Computed values

Within r²SCANh, rock-salt lead(II) telluride is found to have a calculated energy band gap of 1.41 eV. Experiment gives it a band gap of 0.31 eV (direct).

Cd12Ge17B8O58 (P-4) was studied in r²SCAN+rVV10, where its lattice parameter a equals 14.915 Å and its cell length c equals 4.689 Å. Experiment gives it a = 14.928, c = 4.697 Å (293 K, diffraction).

Within vdW-DF2, K2Ca(CO3)2 (R-3m) is found to have a volume per atom of 14.3 Å³/atom. Experiment gives it a volume of 13.76 Å³/atom (diffraction).

Within QSGW with the vertex, ordered In0.5Al0.5P (I-42d) (single point on the r2SCAN geometry) is found to have a calculated min. direct gap of 2.61 eV. When In0.5Al0.5P (alloy, F-43m) is measured, the smallest direct gap is 2.69 eV (film, 5 K).

Within revTPSS, tetragonal magnesium difluoride (remark: without LO-TO splitting) is found to have a highest Γ-point phonon frequency of 501 1/cm. Experiment gives it a highest zone-centre phonon of 511.2 cm⁻¹ (rutile, single crystal, 300 K, Raman spectroscopy).

gadolinium orthovanadate (I4_1/amd) was studied in vdW-DF-cx, where its isotropic shear modulus equals 45.7 GPa, its Young's modulus (isotropic average) equals 123 GPa, its isotropic transverse contraction ratio equals 0.343, its elastic stiffness coefficient c11 equals 235 GPa, its elastic stiffness coefficient c12 equals 45.8 GPa and its elastic stiffness coefficient c13 equals 82.6 GPa.

lanthanum hafnium oxide pyrochlore was studied in revPBE+D3 (remark: the highest of several), where its Γ-point LO phonon wavenumber equals 634 1/cm.

Within PBE0, klockmannite CuSe (P63/mmc) is found to have a formation energy from the elements of -0.20 eV per atom. Experimentally, it has a formation enthalpy of -39.5 kJ/mol, or -0.205 eV/atom (298 K).

Within BLYP, AuBe5-type Ni5Zr (F-43m) is found to have a volume per atom of 13.1 Å³/atom.

Within rev-vdW-DF2, iridarsenite (iridium diarsenide) is found to have a lattice parameter a of 6.112 Å, a unit-cell edge length b of 6.123 Å, a cell length c of 6.218 Å and an angle β between lattice vectors a and c of 113.10 degrees. In the lab, IrAs2 (P21/c) shows a = 6.055, b = 6.072, c = 6.159 Å (powder, on the paper's own axes).

Within DFT (PBEsol), Nb2K3AsSe11 (Cc) is found to have a formation energy from the elements of -0.72 eV per atom.

Within AM05, Ca2Ge (Pnma) is found to have a lattice parameter a of 7.518 Å, a unit-cell edge length b of 4.824 Å and a cell length c of 8.970 Å. As measured, it has a = 7.734, b = 4.834, c = 9.069 Å (diffraction, on the paper's own axes).

Within BEEF-vdW, Cr5Si3 (I4/mcm) is found to have a Cr spin magnetic moment m_s of 0.00 Bohr magnetons and a Si spin magnetic moment m_s of 0.00 Bohr magnetons.

molybdenum oxide dichloride (C2/m) was studied in PBE+U, where its volume per atom equals 24.2 Å³/atom.

Ba2B6O13H4 (P2_1) was studied in rev-vdW-DF2, where its lattice parameter a equals 6.825 Å, its unit-cell edge length b equals 8.734 Å, its cell length c equals 8.452 Å and its angle β between lattice vectors a and c equals 100.76 degrees.

Cd2SiO4 (Fddd) was studied in DFT (PBE), where its bulk elastic modulus equals 109 GPa. As measured, Cd2SiO4 (Fddd) has a bulk modulus of 119.2 GPa (single crystal, 298 K, single-crystal X-ray diffraction in a diamond-anvil cell to 9.51 GPa).

orthorhombic NGO was studied in PBE0, where its frequency of the highest optical mode at Γ with LO–TO splitting equals 700 1/cm.

α-hexaboron monoxide was studied in rev-vdW-DF2, where its bulk elastic modulus equals 229 GPa. In experiments on it, the bulk modulus is 228 GPa.

Within r²SCAN+rVV10, palladium monoselenide (P4_2/mbc) is found to have a formation energy from the elements of -0.38 eV per atom.

cubic dimagnesium stannide was studied in r²SCAN+D4, where its elastic stiffness coefficient c33 equals 90.3 GPa, its elastic stiffness coefficient c44 equals 41.0 GPa and its elastic stiffness coefficient c66 equals 41.0 GPa. As measured, Mg2Sn (Fm-3m) has a C44 of 36.6 GPa.

trititanic acid (C2/m) (based on the r²SCAN-rVV10 crystal structure) was studied in LC-ωPBE, where its calculated energy band gap equals 10.34 eV. As measured, Ti3O5(OH)2 (layered trititanate, C2/m) has a band gap of 3.65 eV (nanostructure, UV-vis diffuse reflectance).

Within HSEsol, CaSnO3 (Pnma) is found to have a formation energy from the elements of -2.40 eV per atom.

Within vdW-DF3-opt2, cubic silicon hexaboride (remark: from a calculation that gave no moduli) is found to have an elastic stiffness coefficient c11 of 408 GPa, an elastic stiffness coefficient c12 of 24.5 GPa, an elastic stiffness coefficient c13 of 24.5 GPa, an elastic stiffness coefficient c33 of 408 GPa, an elastic stiffness coefficient c44 of -8.4 GPa and an elastic stiffness coefficient c66 of -8.4 GPa.

Within r2SCAN meta-GGA, Sr2V3O18Se5 (Pnma) is found to have a formation energy from the elements of -1.84 eV per atom.

AlNdGe (I4_1md) was studied in revTPSS, where its compressional wave velocity v_p equals 5.18 km s⁻¹, its transverse speed of sound equals 3.14 km s⁻¹ and its Θ_D equals 369 K.

Within r²SCAN with spin-orbit coupling, by independent particles and with the shift to HSE06's gap, at long wavelengths, 2H-tin(IV) sulfide (P-3m1) (based on the r²SCAN-rVV10 crystal structure) is found to have an optical refractive index of 2.64 and a refractive index anisotropy (Δn) of 0.124. Experiment gives it a refractive index of 2.72 (CdI2 type, single crystal, at 2100 nm, in the basal plane, 300 K, reflectivity) and a size of the birefringence of 0.69 (CdI2 type, single crystal, at 690 nm).

Within revTPSS, alpha-molybdic oxide (remark: it relaxed far from the starting structure; without LO-TO splitting) is found to have a highest Γ-point phonon frequency of 1029 1/cm. In the lab, MoO3 (Pnma) shows a highest zone-centre phonon of 995 cm⁻¹ (α, orthorhombic, powder, Raman-active modes only, Raman scattering).

Within revPBE+D3, Rh (Fm-3m) is found to have a lattice parameter a of 3.776 Å. When it is measured, a = 3.803 Å (fcc).

Ba6Al4(B6O13)(B6O14)(BO3)2 (P-1) was studied in vdW-DF3-opt2, where its volume per atom equals 12.5 Å³/atom. Experimentally, it has a volume of 12.44 Å³/atom (290 K, diffraction).

rock-salt sodium fluoride was studied in DFT (PBE), where its formation energy from the elements equals -2.71 eV per atom. When NaF (Fm-3m) is measured, the formation enthalpy is -136 kcal/mol (NaCl type, 298 K).

CdI2-type ferrous iodide was studied in PBE+U (remark: in its own antiferromagnetic order), where its net spin moment equals 0.00 μ_B/atom.

Within vdW-DF2, Pb3Y5 (P6_3/mcm) is found to have a net spin moment of 0.00 μ_B/atom.